{"formula": "Ca2FeH6 (calcium iron hydride)", "sg": "Fm-3m", "xc": "DFT (r2SCAN)", "energy to give off H2 [eV per molecule]": 1.42, "mass that the first step gives off as H2 [%]": 1.42}
{"formula": "GdAuTe2", "sg": "P-421m", "xc": "hybrid DFT (HSE06)", "computed band gap [eV]": 0.90}
{"formula": "LiSrCaGe3 (lithium strontium calcium germanide)", "sg": "Fmmm", "xc": "DFT (r2SCAN)", "energy of formation [eV/atom]": -0.62}
{"formula": "Ta6Cu8Be15", "sg": "Fm-3m", "case": "(311) surface", "xc": "DFT (r2SCAN)", "surface energy [J/m2]": 2.85}
{"formula": "half-Heusler ZrPdPb", "sg": "F-43m", "xc": "hybrid DFT (HSE06)", "computed least direct gap [eV]": 1.39}
{"formula": "As1 In1 S3", "sg": "Cm", "xc": "G0W0 from r2SCAN (with r2SCAN's spin-orbit coupling added)", "computed least direct gap by G0W0 with spin-orbit coupling [eV]": 2.04, "computed excess of the least direct gap over the band gap by G0W0 with spin-orbit coupling [eV]": 0.48}
{"formula": "RbBaI3", "sg": "R-3", "case": "(10-14) surface", "xc": "DFT (r2SCAN)", "surface energy [J/m2]": 0.13}
{"formula": "HP-Bi2O3", "sg": "P31c", "xc": "r2SCAN+rVV10", "volume [Å³/atom]": 15.5, "experiment": "Bi2O3 (P-421c): volume 16.91 Å³/atom (diffraction)"}
{"formula": "Pd4InAs3 (palladium indium arsenide)", "sg": "Imm2", "xc": "DFT (r2SCAN)", "volume [Å³/atom]": 17.8}
{"formula": "intermetallic Co4Pt", "sg": "I4/m", "case": "j: 1.26, double counting: fixed, bands: r2scan, kelvin: 600", "xc": "r2SCAN+DMFT at 600 K with J = 1.26 eV and a fixed double counting, paramagnetic", "paramagnet's gap by DMFT [eV]": 0.0, "paramagnet's largest lasting local moment along one axis by DMFT [μB]": 1.10, "largest instantaneous local moment along one axis by DMFT [μB]": 1.768}
{"formula": "intermetallic BaNiZn2", "sg": "Cmcm", "xc": "DFT (r2SCAN)", "shear modulus [GPa]": 25, "Young's modulus [GPa]": 63}
{"formula": "CaNi4B", "sg": "P6/mmm", "xc": "DFT (r2SCAN)", "density [g/cm³]": 6.48, "energy above competing phases [meV/atom]": -6, "cohesive energy [eV/atom]": 4.76, "states at Fermi level [per eV per atom]": 0.52}
{"formula": "MgHgSn2P4 (magnesium mercury tin phosphide)", "sg": "I-4", "xc": "AMSET (on r2SCAN's bands)", "mobility of electrons in the cell [cm²/(V s)]": 1348.3, "mobility of holes in the cell [cm²/(V s)]": 74.3}
{"formula": "KNa2Mg2H7 (potassium sodium magnesium hydride)", "sg": "I4/mmm", "xc": "r2SCAN+rVV10", "bulk modulus [GPa]": 35}
{"formula": "LiZrGe", "sg": "P4/nmm", "xc": "DFT (r2SCAN)", "shear modulus [GPa]": 55, "Young's modulus [GPa]": 135}
{"formula": "Y2ZrN3 (yttrium zirconium nitride)", "sg": "C2/m", "case": "(1 3 1)-oriented surface", "xc": "DFT (r2SCAN)", "work function [eV]": 1.68}
{"formula": "Ba4Ti3O10 (barium titanium oxide)", "sg": "Fmm2", "xc": "hybrid DFT (HSE06)", "computed band gap [eV]": 3.72}
{"formula": "D019 Co3Pt", "sg": "P63/mmc", "xc": "r2SCAN+DMFT at 600 K with a fixed double counting, paramagnetic", "paramagnet's gap by DMFT [eV]": 0.0, "paramagnet's largest lasting local moment along one axis by DMFT [μB]": 0.84}
{"formula": "Zn3MnS4", "sg": "P3m1", "xc": "hybrid DFT (HSE06)", "energy of formation [eV/atom]": -1.02}
{"formula": "As1 Te1 Ti1", "sg": "Immm", "case": "(0 1 1)-oriented surface", "xc": "r2SCAN+rVV10", "work function [eV]": 4.99}
{"formula": "HfTiAs", "sg": "Pnma", "xc": "DFT (r2SCAN)", "density [g/cm³]": 9.64, "energy above competing phases [meV/atom]": -75, "cohesive energy [eV/atom]": 5.63, "states at Fermi level [per eV per atom]": 0.62}
{"formula": "intermetallic Lu3Ru", "sg": "Pnma", "xc": "DFT (r2SCAN)", "volume [Å³/atom]": 24.2}
{"formula": "Bi3Te4 (bismuth telluride)", "sg": "R-3m", "xc": "the RPA on formation and cohesion (on r2SCAN's orbitals)", "cohesive energy by the RPA [eV per atom]": 2.50, "formation energy by the RPA [eV per atom]": -0.15}
{"formula": "Rb2BaCl6", "sg": "P-1", "xc": "r2SCAN+rVV10", "net moment [μB/atom]": 0.00}
{"formula": "chalcopyrite-type CuPN2", "xc": "hybrid DFT (HSE06)", "energy of formation [eV/atom]": -0.26}
{"formula": "Ti5CuSb2 (titanium copper antimonide)", "sg": "I4/mcm", "xc": "PBEsol+DMFT at 600 K with a fixed double counting, paramagnetic", "paramagnet's gap by DMFT [eV]": 0.0, "mass enhancement by DMFT": 1.30, "electronic heat capacity coefficient γ by DMFT, per formula unit [mJ/(mol K²)]": 26.4, "largest instantaneous local moment along one axis by DMFT [μB]": 1.71, "paramagnet's largest lasting local moment along one axis by DMFT [μB]": 0.32}
{"formula": "Zn3N2 (zinc nitride)", "sg": "Ia-3", "xc": "r2SCANh", "net moment [μB/atom]": 0.00}
{"formula": "Ba1 La1 Mg1 O6 Ru1", "sg": "I-4", "xc": "DFT (r2SCAN)", "volume [Å³/atom]": 12.7}
{"formula": "CaCoNiSi2 (calcium cobalt nickel silicide)", "sg": "I-4m2", "xc": "DFT (r2SCAN)", "remark": "the magnetic order is undecided", "net moment [μB/atom]": 0.00}
{"formula": "WMn2B4", "sg": "Immm", "xc": "DFT (r2SCAN)", "largest atomic moment [μB]": 2.17, "magnetisation [T]": 0.82, "size of the spin polarisation at Fermi level [%]": 29, "lead of parallel spins over the best other order [meV per magnetic atom]": 19}
{"formula": "AlSi6P", "sg": "R3m", "xc": "hybrid DFT (HSE06)", "computed least direct gap [eV]": 0.54}
{"formula": "ordered Ga0.75Al0.25N", "sg": "Pm", "xc": "DFT (r2SCAN)", "density [g/cm³]": 5.45, "energy above competing phases [meV/atom]": 4, "cohesive energy [eV/atom]": 4.80}